Simulation summary

Compound; Space group; Case; lab value; Theory; Result
Si2CGe(11-20) slab; P3m1; 5.2 Å film; -; PBE; "average distance from each atom to its closest neighbor 2.003 Å; vertical distance between the film's topmost and bottommost nuclei 4.652 Å; minimum distance between any two atoms 1.800 Å"
W3Ge2Si4(001) slab; C2/m; 13.5 Å film; -; PBEsol; "average distance from each atom to its closest neighbor 2.558 Å; vertical distance between the film's topmost and bottommost nuclei 12.68 Å; minimum distance between any two atoms 2.493 Å"
GeC; -; nanosheet; -; RPBE+D3; ionization potential 4.74 eV
Li2CN2; I4/mmm; -; volume = 11.78 Å³/atom (diffraction); PBE; mean atomic volume 11.9 A^3/atom
InGa7As7Se; P1; close pair; -; PBEsol; theoretical gap between the highest occupied and lowest unoccupied levels 0.000 eV
Hf2W2N5; C2/m; (010) surface, 6.4 Å film; -; PBEsol; "average distance from each atom to its closest neighbor 2.050 Å; vertical distance between the film's topmost and bottommost nuclei 4.633 Å; minimum distance between any two atoms 1.919 Å"
rutile-type VF2(001) slab; -; 4.9 Å film; -; PBE+U; magnetization M 1.00 μB/atom
Ti2Cd; I4/mmm; neutral Ti vacancy, 27-atom cell; -; r²SCAN; "average outward displacement of the defect's nearest neighbors -0.026 Å; largest displacement magnitude among host-lattice atoms 0.056 Å"